crystal  symmetry  case  functional  remark  result  measured
Cu2NiSe3  P-6m2  at 6 GPa  GGA-PBEsol  doubtful  DOS within ~0.4 eV of E_F 0.644 states/eV per atom  -
TiCu  P4/nmm  -1.5% biaxial strain in the (001) plane  PET-MAD-S 1.6 (machine-learned potential)  -  lowest optical phonon frequency at Γ (imaginary shown as negative) 182.3 cm⁻¹  -
HgZn2SeTe2  Imm2  -  HSE06@PBE  -  computed lowest direct bandgap 1.069 eV  -
B2 RuAl  -  +1.2% biaxial strain in the (001) plane  r²SCAN  -  computed band gap 0.00 eV  unstrained RuAl (Pm-3m): band gap 0 eV (metallic, no gap)
InGa3TeSe3  P3m1  -  LDA  doubtful: it includes the strain energy of another functional's geometry  enthalpy of formation -0.41 eV/atom  -
RhAl3  Pm-3m  -  GGA-PBE  -  volume per atom 14.5 Å^3/atom  -
Fe2P-type BaCl2  -  -  GGA-PBE  -  computed lowest direct bandgap 4.567 eV  -
SiO2  P6322  at 6 GPa  PBEsol+D3(BJ)  -  volume per atom 13.4 Å^3/atom  SiO2 (P3221) at ambient pressure: volume 12.55 Å³/atom (diffraction)
beta-Ga2O3  -  +0.75% biaxial strain in the (010) plane  GFN1-xTB (tight binding)  -  energy difference ΔE with respect to the unstrained lattice 0.953 meV per atom; ⟨σ_∥⟩ (tension positive) 1.790 GPa  -
Al2SeS  -  two-dimensional structure  LDA  doubtful  conduction-band effective mass 0.53 m_e  -
YLuSi2O7  C2  -  HSE03  -  computed lowest direct bandgap 6.306 eV  -
KZnVF6  Imma  -  PBE+U  -  highest spin moment of any atom 1.900 Bohr magnetons  -